Simulation summary

We ran MACE-MPA-0 (machine-learned potential) on CsNa4CuO2Se (No. 123) and found that its elastic constant C44 is 9.16 GPa and its Poisson's ratio (Hill average) is 0.300. When SrPdCuGe2 (No. 119) (at 4 GPa) is calculated with DFT (LDA), the calculated band gap is 0.00 eV. We ran rVV10 on Ag2ThBr6 (P-31m) and found that its shear modulus (Hill average) is 6.93 GPa, its Young's modulus (Hill average) is 18.59 GPa, its elastic constant C11 is 32.28 GPa, its elastic constant C12 is 16.38 GPa and its elastic constant C13 is 12.51 GPa. When As4O5 (No. 11) is calculated with rVV10, the mean electron effective mass is 0.59 m_e. When HfZrAu2 (P4mm) is calculated with DFT-PBEsol, the lowest optical phonon at the zone centre (negative if imaginary) is 95.78 cm⁻¹, the resistivity from phonons at 300 K (in the basal plane) is 13.49 μΩ cm, the resistivity from phonons at 300 K (along c) is 19.71 μΩ cm, the electron-phonon coupling constant λ is 0.252 and the electrons' mean free path at 300 K is 9.116 nm. When ordered Ti3Ni2In0.5Ga0.5 (No. 139) is calculated with SCAN, the calculated band gap is 0.00 eV. We ran SCAN+rVV10 on SrPtTe (I41md) and found that its calculated band gap is 0.00 eV. We ran DFT-HSE06 on In2GaP3 (No. 156) (ε_biax = -2.25% in the (0001) plane, all other strains zero) and found that its calculated smallest direct gap is 1.605 eV. We ran DFT-r2SCAN on ordered SrSe0.2S0.6Te0.2 (No. 8) and found that its lowest optical phonon at the zone centre (negative if imaginary) is 67.46 cm⁻¹, its mean electronic relative permittivity is 4.595 and its long-wavelength refractive index (mean over directions) is 2.143. We ran DFT-HSE06 on IrPd (No. 187) and found that its bulk modulus is 285 GPa. We ran GW (G0W0@r2SCAN) on CsPbBr3 (No. 167) and found that its calculated band gap is 3.40 eV. When ordered Mg0.25Hg0.75S0.75Te0.25 (No. 31) is calculated with HSEsol, the calculated smallest direct gap is 1.141 eV and the hole mass (harmonic mean over directions) is 0.278 m_e. When LuSF (No. 129) is calculated with rev-vdW-DF2 (remark: doubtful: the cell isn't fully relaxed), the volume is 15.2 Å³/atom. Experimentally, LuSF (R-3m) has a volume of 18.72 Å³/atom (diffraction). When Y4NO3 (No. 221) is calculated with DFT-PBEsol, the density of states within about 0.2 eV of the Fermi level is 0.275 states/eV per atom, the shear modulus (Hill average) is 112.6 GPa, the Young's modulus (Hill average) is 276.6 GPa, the elastic constant C11 is 377.0 GPa, the elastic constant C12 is 65.58 GPa and the elastic constant C44 is 90.46 GPa. When ZnAl2Se4 (No. 82) is calculated with WC (remark: doubtful: it includes the strain energy of another functional's geometry), the energy relative to the P-42m structure is -6.13 meV/atom. When Ti2SSe2Te (P3m1) is calculated with OFR2, the calculated band gap is 0.00 eV. We ran DFT-r2SCAN on Rb2YScS4 (No. 164) (same cell size and shape as Cs2YScS4) and found that its mean distance to the nearest neighbour is 2.902 Å and its mean distance from the Rb site to its 6 nearest neighbours is 3.426 Å. When YMnPb (No. 194) is calculated with rev-vdW-DF2, the net magnetic moment is 1.09 μB/atom. We ran DFT (LDA) on 2H-WTe2 (+1% uniaxial strain parallel to [0001]) and found that its calculated band gap is 0.87 eV. In the lab, WTe2 (1T' monolayer, Pmn21) shows a band gap of 0.06 eV (monolayer, film, doped, ARPES). When chalcopyrite AgAlSe2 (-2% uniaxial strain parallel to [100]) is calculated with DFT-r2SCAN, the static dielectric constant is 8.4. When SrBiBO4 (No. 12) is calculated with DFT-PBEsol (remark: without LO-TO splitting), the highest zone-center phonon frequency is 1295 cm-1. We ran MS0 on SrCuAgGeS3Se (No. 1) and found that its hole mass (harmonic mean over directions) is 0.754 m_e and its energy of mixing from SrAg2GeS3Se and SrCu2GeS3Se in the P1 structure is 5.215 meV/atom. When Rb4AuI3 (No. 65) is calculated with PBEsol+D3, the calculated smallest direct gap is 3.320 eV. We ran DFT-PBEsol on CsK3H4 (I4/mmm) and found that its bulk modulus is 13 GPa. When VW2 (No. 139) is calculated with DFT-r2SCAN, the volume is 14.9 Å³/atom. When TaWV2C4 (P3m1) is calculated with DFT-HSE06, the calculated band gap is 0.00 eV. When LaAgCuAl3 (No. 187) (same cell size and shape as LaAgCuZn3) is calculated with DFT-PBEsol, the resistivity from phonons at 300 K (in the basal plane) is 14.52 μΩ cm, the resistivity from phonons at 300 K (along c) is 17.62 μΩ cm, the electron-phonon coupling constant λ is 0.243 and the electrons' mean free path at 300 K is 13.41 nm. When ordered BaAl1.5Ga0.5O4 (No. 1) is calculated with DFT-PBEsol, the static dielectric constant is 12.3. We ran rSCAN on AgPtNiZn (I-4m2) (on the lattice of MgPtNiZn) and found that its density of states within about 0.2 eV of the Fermi level is 0.469 states/eV per atom, its mean Fermi velocity is 5.797 10⁵ m/s and its largest spin moment on one atom is 0.056 μB. We ran PET-OMat-S (machine-learned potential) on Mg5ZnO6 (No. 164) and found that its volume is 9.7 Å³/atom. We ran PBEsol+DMFT on TaIrCoAl (No. 160) (biaxially strained by -2% in the (110) plane) and found that its largest lasting moment of a d shell in the paramagnet is 1.574 μB and its largest instantaneous moment of a d shell is 1.871 μB. We ran DFT-r2SCAN on MoSi2-type Au2Al and found that its volume is 16.4 Å³/atom.